Calculated properties

Crystal & Symmetry & System & experimental value & Functional & Result \\
\hline
tantala(010) slab & Cmmm, orthorhombic & 19.7 Å film & bulk Ta2O5 (phase not stated): band gap = 3.9 eV & HSE06@PBE & calculated bandgap energy 2.8 eV \\
Ga2AlPAs2 & Pm & - & - & GGA-PBEsol & lattice parameter a 6.856 angstrom; b 3.958 angstrom; c-axis lattice parameter 9.676 angstrom \\
cesium iodide(001) slab & Fm$\bar{3}$m, cubic & 3.8 Å film & bulk CsI (phase not stated): band gap = 6.2 eV (Tl-activated, approximate) & HSE06@PBE & calculated bandgap energy 4.7 eV \\
orthorhombic palladium disulfide & Pbca, orthorhombic & - & volume = 18.99 Å³/atom (diffraction) & rev-vdW-DF2 & volume per atom 19 Å^3/atom \\
Cd$_{4}$Hg$_{2}$SSe$_{5}$ & Cm, monoclinic & - & - & GGA-PBE & calculated energy gap between occupied and unoccupied states 0.033 eV \\
HgZn2Sn3P6 & P-4m2 & neutral P-on-Zn antisite, 24-atom cell, from the pure elements & - & GGA-PBE & formation energy E$_{f}$ 2.7 eV \\
ordered Sc$_{0.75}$Al$_{0.25}$N & Cmmm, orthorhombic & neutral aluminum vacancy defect, 32-atom cell, from the pure elements & - & DFT-LDA & formation energy E$_{f}$ 8.0 eV \\
triclinic Mn$_{4}$Al$_{11}$ & - & cobalt replacing manganese (site 1 of 2), 1 in 8 & - & GGA-PBE & lattice parameter a 5.025 angstrom; b 5.042 angstrom; c-axis lattice parameter 8.775 angstrom; mean dopant-site bond length (CN = 10) 2.610 angstrom; relative change in volume per atom -0.005 % \\